DFT results

Formula & Space group & Case & Functional & Remark & Result & observed \\
\hline
Hg5Se4Te & R3m & +1.2% uniaxial strain along [0001] & DFT-r2SCAN & - & volume 31 Å³ per atom & - \\
MgInIBrCl & Pmmm & - & BEEF-vdW & doubtful: the cell and its end members may not have kept one structure & energy of mixing from MgInBr2Cl and MgInI2Cl in the P4/mmm structure 4.054 meV/atom & - \\
MoS$_8$TiW$_2$ & Pmm2, orthorhombic & - & DFT-HSE06 & - & theoretical band gap 0.0 eV & - \\
C$_2$SiZr & P3m1, trigonal & - & DFT-HSE06 & doubtful & hole mass (harmonic mean over directions) 0.475 m_e & - \\
LaSF & P-6m2 & - & B3PW91 & - & theoretical band gap 3.0 eV & LaSF (P4/nmm): optical gap 2.8 eV (at an unstated temperature) \\
HLaO$_3$Se & P2$_1$/m, monoclinic & - & DFT-r2SCAN & - & mean electron effective mass 3.00 electron masses & - \\
HfO$_8$TiW$_2$ & Imm2, orthorhombic & - & DFT-PBEsol & - & elastic Debye temperature 488.4 K & - \\
Pt2CuGa2 & P-3m1 & - & HISS & without LO-TO splitting & highest zone-center phonon frequency 222 cm⁻¹ & - \\
Cu$_2$LaZn$_2$ & I4/mmm, tetragonal & biaxial ε$_∥$ = +1%, (110) plane & DFT-HSE06 & - & lowest optical phonon at the zone centre (negative if imaginary) 93.87 cm⁻¹ & - \\
AgAl & Pmma, orthorhombic & - & PET-OMAD-S (machine-learned potential) & - & shear modulus (Hill average) 26.16 GPa; Young's modulus (Hill average) 72.19 GPa; Poisson's ratio (Hill average) 0.380; longitudinal speed of sound in a polycrystal 4.413 km/s; transverse speed of sound in a polycrystal 1.941 km/s; elastic Debye temperature 258.2 K & - \\
ClHOSr & P6$_3$mc, hexagonal & - & DFT-r2SCAN & - & static dielectric constant 6 & - \\
AgSbSe & Pmn21 & - & r2SCAN-L & doubtful: it includes the strain energy of another functional's geometry & formation energy -0.1 eV per atom & - \\
Ca$_3$CdO$_4$ & Pmmm, orthorhombic & biaxial ε$_∥$ = -0.5%, (001) plane & DD-r2SCANH & - & theoretical band gap 4.9 eV & - \\
GeMgN$_4$Y$_2$ & I$\bar{4}$2m, tetragonal & - & DFT-PBEsol & - & elastic constant C13 110.9 GPa; elastic constant C33 117.5 GPa; elastic constant C44 43.08 GPa; Poisson's ratio (Hill average) 0.382; longitudinal speed of sound in a polycrystal 5.871 km/s; transverse speed of sound in a polycrystal 2.570 km/s & - \\
AlGaNP & P3m1, trigonal & - & LAK & - & volume 16 Å³ per atom & - \\
Br$_6$CsGeSc & P312, trigonal & - & DFT-PBEsol & - & theoretical smallest direct gap 2.746 eV & - \\